At the PBE+rVV10L level, a (100) film of Fe4Ni (about 12 Å thick ({211} on the underlying cubic axes)) shows a magnetic moment of 2.20 μB/atom. At the PET-MAD-S 1.6 (machine-learned potential) level, the (001) facet of B1 TaC (9.0 Å film) shows a surface energy of 1.45 J m⁻². As measured, TaC (phase not stated) has a mean surface energy of 1.29 J/m² (1373 K). According to RPBE, the (110) facet of bcc In (8.1 Å film) has a calculated electronic band gap of 0.00 eV. Experimentally, bulk In (I4/mmm) has a band gap of 0 eV (a metal, no gap). At the LDA level, the neutral O vacancy (site 1 of 2) in Al3GaO6 (No. 146) (40-atom cell, from the pure elements) (remark: doubtful: it includes the strain energy of another functional's geometry) shows an E_f of 7.40 eV. At the PBE level, the (010) facet of beta-Ag2Te (6.8 Å film) shows a mean nearest-neighbor separation of 2.759 Å, a slab thickness d between the centres of the outermost atoms of 6.012 Å and a min. internuclear distance of 2.722 Å. At the rev-vdW-DF2 level, InSn (No. 119) shows a DOS near E_F (about ±0.4 eV) of 0.526 states/eV per atom. At the LDA level, the (001) facet of W2Re (No. 69) (13.2 Å film) shows a mean nearest-neighbor separation of 2.646 Å, a slab thickness d between the centres of the outermost atoms of 10.86 Å and a min. internuclear distance of 2.622 Å. At the PBE level, α-MoGe2 shows a mean atomic volume of 16.0 Å³/atom. Experimentally, it has a volume of 15.65 Å³/atom (diffraction). According to r²SCAN, the (110) facet of rutile TiO2 (No. 136) (13.0 Å film) has an IP of 7.71 eV. In the lab, it shows an ionisation energy of 8.2 eV ((110) face). At the PBEsol level, C15 NbCr2 (No. 227) (remark: doubtful) shows a DOS near E_F (about ±0.4 eV) of 1.018 states/eV per atom. According to MACE-MPA-0 (machine-learned potential), Sn4GeS3Te2 (R3m) has a bulk modulus of 25 GPa. At the r²SCAN+D4 level, an isolated sheet of brucite MgH2O2 (3 layers) shows an IP of 4.74 eV. According to LDA, the (0001) facet of dhcp Co (6.0 Å film) has a magnetic moment of 1.61 μB/atom. According to PW91, a (0001)-oriented film of TaSi2 (about 9 Å thick, with Mo for the outermost Ta) has a DOS near E_F (about ±0.2 eV) of 0.630 states/eV per atom. According to r²SCAN, the (001) facet of HfTa2C3 (No. 71) (9.6 Å film) has a surface energy of 3.92 J m⁻². According to PET-MAD-S 1.6 (machine-learned potential), Sn substituting for Pb in PbSiGe2 (R3m) (1 in 7) has a substitutional energy of -0.56 eV.